First-principles data

| Formula | Space group | System | observed | Functional | Remark | Result |
|---|---|---|---|---|---|---|
| orthorhombic CdZn₃S₂Se₂ | Cmm2 | neutral Zn on the Cd site (Zn_Cd), vs. pure elements, 32 atoms/cell | - | PBE | doubtful: it includes the strain energy of another functional's geometry | formation energy -0.57 eV |
| β-silicon nitride | - | (0001) slab, t_film = 4.4 Å | Si3N4 (phase not stated): mean surface energy = 1.8 J/m² (clean powder) | RPBE | doubtful: it includes the strain energy of another functional's geometry | surface energy 2.75 J/m2 |
| hexagonal WS₂ (tungsten disulphide) | P6₃/mmc | 2D form, number of layers: 1 | WS2 (R3m): electron affinity = 3.62 eV (film, 1 layer, inverse photoemission with UPS) | HSE06@PBE | - | electron affinity 3.41 eV |
| monoclinic ordered In₀.₆Ga₀.₄Sb | C2 | - | - | SevenNet-0+D3(BJ) (machine-learned potential) | - | volume 32.4 Å³/atom |
| B3 aluminum antimonide | - | (110) slab, t_film = 17.4 Å | ionisation energy = 5.22 eV ((110) face) | PBEsol | - | ionization energy 4.85 eV |
| rhombohedral InGaAsSb | R3m | (112̄0) slab, t_film = 4.4 Å | - | PBE | - | surface energy 0.35 J/m2 |
| Sn4S5TeSe2 | Cm | neutral Se-on-S antisite (site 3 of 4), 24-atom cell, from the pure elements | - | LDA | doubtful: it includes the strain energy of another functional's geometry | formation energy 0.26 eV |
| monoclinic Hg₄Mg₃Zn₃S₄Te₆ | Pm | - | - | r²SCAN | doubtful: it includes the strain energy of another functional's geometry | formation energy -0.57 eV/atom |
| monoclinic InTeI | P2₁/c | 2D form, number of layers: 1 | - | PBE+D3(BJ) | - | ionization energy 6.02 eV |
| CuPt-ordered Ga₀.₅In₀.₅As | - | (112̄0) slab, t_film = 8.3 Å | - | PBEsol | - | surface energy 0.56 J/m2 |
| InGaN2 | R3m | neutral Ga vacancy, 28-atom cell | - | PBEsol | - | net spin moment of the cell 2.922 μB; largest spin moment on one atom 0.436 μB |
| monoclinic Al₃PAsSb | Cm | (010) slab, t_film = 6.1 Å | - | revPBE | - | calculated smallest direct gap 0.326 eV |
| 6H-ZnS | P63mc | - | band gap = 3.84 eV (6H) | LDA | - | calculated widest gap near the Fermi level 1.922 eV; calculated gap between filled and empty levels 1.922 eV |
| CrTe (chromium monotelluride) | - | (101̄0) slab, ~10 Å thick, outermost Te replaced by Se | - | LDA (VWN) | - | density of states within about 0.2 eV of the Fermi level 0.693 states/eV per atom; spin polarisation near the Fermi level 36.86 %; largest spin moment on one atom 3.429 μB |
| bcc indium | - | - | - | r²SCAN | - | density of states within about 0.2 eV of the Fermi level 0.459 states/eV per atom; mean Fermi velocity 15.45 10⁵ m/s |
| CdZn4S5 | R3m | - | - | PBE | - | hole mass (harmonic mean over directions) 0.533 m_e |